Computed values

[r2SCAN+D3(BJ)] trigonal AgAlS2 (P3m1) (remark: without LO-TO splitting): highest zone-center phonon frequency = 454 cm⁻¹
[PBEsol] hexagonal MoP (P-6m2), +3% isotropic strain within the (11-20) plane (remark: without LO-TO splitting): highest zone-center phonon frequency = 386 cm⁻¹ [measured: unstrained MoP (P-6m2): highest zone-centre phonon 409 cm⁻¹ (single crystal, Raman at room temperature)]
[HSE06] Mg3BN3 (P4/mmm) (remark: without LO-TO splitting): highest zone-center phonon frequency = 1796 cm⁻¹
[SevenNet-l3i5 (machine-learned potential)] Ba2SrPbPt2O6 (Cm), -1.6% biaxial strain in the (010) plane (remark: without LO-TO splitting): highest zone-center phonon frequency = 509 cm⁻¹
[r2SCAN] monoclinic Cu2ZnSiO4 (C2/m) (remark: without LO-TO splitting): highest zone-center phonon frequency = 785 cm⁻¹
[r2SCAN] rhombohedral LiSc2NbO6 (R3), +1.5% isotropic strain within the (0001) plane (remark: without LO-TO splitting): highest zone-center phonon frequency = 720 cm⁻¹
[PET-OMat-S (machine-learned potential)] hexagonal RbY2TlS4 (P-6m2) (remark: without LO-TO splitting): highest zone-center phonon frequency = 298 cm⁻¹
[PBEsol] tetragonal Al2SbBi (P-4m2) (remark: without LO-TO splitting): highest zone-center phonon frequency = 323 cm⁻¹
[r2SCAN+D3(BJ)] tellurantimony (Sb2Te3) (remark: without LO-TO splitting): highest zone-center phonon frequency = 174 cm⁻¹ [measured: highest zone-centre phonon 165 cm⁻¹ (rhombohedral, Raman spectroscopy)]
[r2SCAN] orthorhombic NbTaW (Imma) (remark: without LO-TO splitting): highest zone-center phonon frequency = 286 cm⁻¹
[rVV10] triclinic CuC2NH2Br (P-1), -1.2% isotropic strain within the (010) plane (remark: without LO-TO splitting): highest zone-center phonon frequency = 3110 cm⁻¹
[r2SCAN] Sr2PtSe (P4/mmm) (remark: without LO-TO splitting): highest zone-center phonon frequency = 155 cm⁻¹
[HSE06+D3(BJ)] monoclinic ordered In1.5Al0.5S3 (Cm), shear strain of +2.4% between the [100] and [010] directions (remark: without LO-TO splitting): highest zone-center phonon frequency = 556 cm⁻¹
[PET-OMAD-S+D3(BJ) (machine-learned potential)] trigonal BaSeWO6 (P3) (remark: without LO-TO splitting): highest zone-center phonon frequency = 914 cm⁻¹
[PBEsol] tetragonal Ni2B (I4/mcm), at 1.5 GPa (remark: without LO-TO splitting): highest zone-center phonon frequency = 505 cm⁻¹
[HISS] rhombohedral MgLa2SnO6 (R-3), uniaxial strain ε = +2.4% along [0001] (remark: without LO-TO splitting): highest zone-center phonon frequency = 713 cm⁻¹ [measured: unstrained MgLa2SnO6 (P21/c): highest zone-centre phonon 668.6 cm⁻¹ (powder, Raman)]
[PBEsol] TiCrSe2 (P-31m) (remark: doubtful; without LO-TO splitting): highest zone-center phonon frequency = 265 cm⁻¹
[PET-OMAD-S (machine-learned potential)] trigonal ordered In0.25Ga0.75P0.5As0.5 (P3m1), at 4 GPa (remark: without LO-TO splitting): highest zone-center phonon frequency = 380 cm⁻¹
[r2SCAN+D3(BJ)] trigonal SbGaSO6 (P312) (remark: without LO-TO splitting): highest zone-center phonon frequency = 736 cm⁻¹
[SevenNet-0 (machine-learned potential)] rhombohedral V2CGe (R3m) (remark: without LO-TO splitting): highest zone-center phonon frequency = 512 cm⁻¹
[PET-OMat-S (machine-learned potential)] RhPdZnGa (P4mm) (remark: without LO-TO splitting): highest zone-center phonon frequency = 209 cm⁻¹
[MACE-MPA-0 (machine-learned potential)] monoclinic Ag2HgGeS2Te2 (C2), uniaxial strain ε = -3% along [010] (remark: without LO-TO splitting): highest zone-center phonon frequency = 303 cm⁻¹
[r2SCAN] monoclinic ordered Cs0.5Rb0.5InO (Cm) (remark: without LO-TO splitting): highest zone-center phonon frequency = 402 cm⁻¹
[LDA] rhombohedral NaGaO2 (R-3m) (remark: without LO-TO splitting): highest zone-center phonon frequency = 573 cm⁻¹
[PBEsol] monoclinic ordered Ba0.25Ca0.75ZnGe (C2/m), uniaxial strain ε = -0.8% along [001] (remark: without LO-TO splitting): highest zone-center phonon frequency = 240 cm⁻¹
[PBEsol] rhombohedral ordered Mg0.2Hg0.2Zn0.6S (R3m) (remark: without LO-TO splitting): highest zone-center phonon frequency = 386 cm⁻¹
[PBEsol] monoclinic Li2MgThTe4 (P2/m) (remark: without LO-TO splitting): highest zone-center phonon frequency = 253 cm⁻¹
[MACE-MPA-0+D3(BJ) (machine-learned potential)] rhombohedral ordered K0.5Na0.5BaBr3 (R3) (remark: without LO-TO splitting): highest zone-center phonon frequency = 141 cm⁻¹
[WC] cubic VCr2 (Fd-3m) (remark: without LO-TO splitting): highest zone-center phonon frequency = 478 cm⁻¹
[r2SCAN] tetragonal HfTa2WO10 (P4mm), shear strain of +3.6% between the [110] and [001] directions (remark: without LO-TO splitting): highest zone-center phonon frequency = 1033 cm⁻¹
[HSE06] trigonal BaMgPd2Zn2 (P-3m1), -0.5% isotropic strain within the (11-20) plane (remark: without LO-TO splitting): highest zone-center phonon frequency = 234 cm⁻¹
[EAM (force field)] orthorhombic PtCo2 (Cmcm) (remark: without LO-TO splitting): highest zone-center phonon frequency = 265 cm⁻¹